First-principles data

1. Sc2 Se7 Ti2 (C2/m): PBEsol ΔEf -1.18 eV atom⁻¹
2. rock-salt HfN (Fm-3m): r2SCAN atomic volume 11.5 Å³ per atom; vs observed: volume 11.53 Å³/atom (diffraction)
3. Cr1 O3 (Ama2), under uniaxial strain of -1.5% in the [001] direction: PBE+D3(BJ) distance from O to its farthest first-shell neighbor 1.756 angstrom, average transverse strain 0.400 %
4. C1 N2 Nb2 Ta1 (Immm), under uniaxial strain of +1.5% in the [010] direction, other dimensions fixed: PBEsol electronic density of states near the Fermi level (within about 0.2 eV) 0.438 states/eV per atom, ΔE vs. the undeformed cell 5.279 meV/atom, uniaxial stress σ (positive in tension) 10.38 GPa
5. Pb1 S1 Se1 Sn1 (P2/m): BLYP calculated band-gap energy 0.00 eV
6. Hf2 O8 Ta1 W1 (Cmm2): PBEsol mass density 9.824 g/cm3, average nearest-neighbor distance 2.020 angstrom, unit-cell parameter a 6.826 angstrom, lattice constant b 6.877 angstrom, unit-cell edge length c 6.119 angstrom, mean bond length between the Hf site and its 6 nearest neighbours 2.102 angstrom
7. Au (Fm-3m), at p = 4 GPa: TPSS electronic density of states near the Fermi level (within about 0.2 eV) 0.278 states/eV per atom, average electron speed at the Fermi level 13.63 10⁵ m/s, polarization-averaged intraband plasma energy 9.007 eV, (ρλ)_avg over directions 8.380 10⁻¹⁶ Ω m²; vs observed: Au (Fm-3m) at ambient pressure: plasma energy 9 eV (approximate, Drude plasma energy)
8. Bi1 Li2 Nb1 O6 (R-3): HSE06@PBE calculated Eg^dir 2.959 eV
9. C15 CaAl2 (Fd-3m): PET-OMAD-S (machine-learned potential) incompressibility 54 GPa; vs observed: bulk modulus 47 GPa
10. ordered Ge0.25Si0.75O2 (C2), biaxially strained by -1.6% in the (001) plane: HSE06@PBE calculated Eg^dir 6.774 eV
11. Hf3 N7 Ti4 (R-3m): LDA electronic density of states near the Fermi level (within about 0.4 eV) 0.381 states/eV per atom
12. H4 K2 Na2 S3 Se1 (Cm): HSE03 calculated Eg^dir 3.721 eV
13. wurtzite GaN (P63mc), biaxially strained by +1% in the (0001) plane: rSCAN calculated band-gap energy 2.19 eV; vs observed: unstrained GaN (2H, P63mc): band gap 3.4 eV
14. Ba4 O1 Rb1 Sb3 (I4/mcm), biaxially strained by +2% in the (001) plane: PBE unit-cell parameter a 9.235 angstrom, unit-cell edge length c 16.46 angstrom, mass density 4.807 g/cm3, average nearest-neighbor distance 2.905 angstrom, smallest first-neighbour distance of oxygen 2.544 angstrom, distance from O to its farthest first-shell neighbor 2.544 angstrom; vs observed: unstrained Ba4 O1 Rb1 Sb3 (I4/mcm): a = 8.937 Å (X-ray diffraction)
15. D019 V3Sn, at p = 8 GPa: LDA electronic density of states near the Fermi level (within about 0.2 eV) 1.379 states/eV per atom
16. VCr2N3 (R32): SevenNet-l3i5 (machine-learned potential) min. optical phonon freq. at Γ (imag. as negative) 200.7 cm⁻¹
17. La4 Li1 Mn1 O8 (Cmmm): r2SCAN largest atomic spin magnetic moment 3.580 μ_B; vs observed: La4 Li1 Mn1 O8 (alloy, I4/mmm): ordered moment 3.61 μB (for Mn, 2 K, neutron powder diffraction)
18. CaF2 (Fm-3m): PBE+D3(BJ) min. optical phonon freq. at Γ (imag. as negative) 244.3 cm⁻¹, average electronic part of the relative permittivity 2.271, static refractive index n(0) averaged over directions 1.507, optical birefringence (extraordinary minus ordinary) 0.000; vs observed: electronic permittivity 2.06 (fluorite, above 10^12 Hz), refractive index 1.43 (typical value); CaF2 (Fm-3m): size of the birefringence 0.0025 (evaporated film, from columnar microstructure, optic axis normal to film)
19. B2 MnZn (Pm-3m), biaxially strained by -1.6% in the (001) plane: r2SCAN net magnetic moment μ 0.00 Bohr magnetons per atom
20. La1 Na1 O6 Ti2 (I-42m): MACE-MPA-0 (machine-learned potential) atomic volume 11.8 Å³ per atom
21. ordered Ge1.5Si1.5N4 (Cc), biaxially strained by -1% in the (100) plane: PBE distance from N to its farthest first-shell neighbor 1.872 angstrom, lattice strain Δd/d0 of the (100) planes 0.672 %
22. Ca3Ga2O5Cl2 (I4/mmm), +2% uniaxial strain along [110]: PBE+D3(BJ) unit-cell parameter a 3.864 angstrom, unit-cell edge length c 22.93 angstrom, mass density 3.984 g/cm3, average nearest-neighbor distance 2.220 angstrom, smallest first-neighbour distance of calcium 2.407 angstrom, distance from Ca to its farthest first-shell neighbor 2.893 angstrom
23. Co2 Fe3 Pt1 (P-3m1), same cell size and shape as Fe3Co2Ni: LDA net magnetic moment μ 1.23 Bohr magnetons per atom
24. ordered PdNiGe0.5Si1.5 (Pm): PBEsol ΔEf -0.54 eV atom⁻¹